Calculated properties

HfTaN$_2$ (space group P-3m1) was studied in AM05, where its electronic DOS in a window of about ±0.4 eV centered on the Fermi energy equals 0.422 states/eV per atom.

Within LDA, delta-AuSn is found to have an electronic DOS in a window of about ±0.4 eV centered on the Fermi energy of 0.336 states/eV per atom.

Experiment gives Fe3Pt (Pm-3m) an ordered moment of 2.7 μB (for Fe). Within BEEF-vdW, L12 Fe$_3$Pt is found to have an electronic DOS in a window of about ±0.4 eV centered on the Fermi energy of 1.109 states/eV per atom, a spin polarisation in the vicinity of the Fermi level of -44.64 % and a max. atomic spin moment m$_s$ of 2.639 μ_B.

Y$_2$AgSn (space group P4/mmm) was studied in optB88-vdW, where its electronic DOS in a window of about ±0.4 eV centered on the Fermi energy equals 0.801 states/eV per atom.

Zr$_6$GaBi (space group Pm-3) was studied in r²SCAN, where its electronic DOS in a window of about ±0.4 eV centered on the Fermi energy equals 1.150 states/eV per atom.

Within r²SCAN, Zn substituting for Ga in Sr2Au3Ga (space group Pmm2) (1 in 4) is found to have an electronic DOS in a window of about ±0.4 eV centered on the Fermi energy of 0.492 states/eV per atom.

Within r²SCAN, Cl on the S site (site 1 of 3) in Ti$_4$PdS$_8$ (space group C2/m) (substituted fraction x = 1/16) is found to have an electronic DOS in a window of about ±0.4 eV centered on the Fermi energy of 0.412 states/eV per atom.

Sr$_2$IrPt (space group R3m) was studied in vdW-DF2, where its electronic DOS in a window of about ±0.4 eV centered on the Fermi energy equals 0.816 states/eV per atom.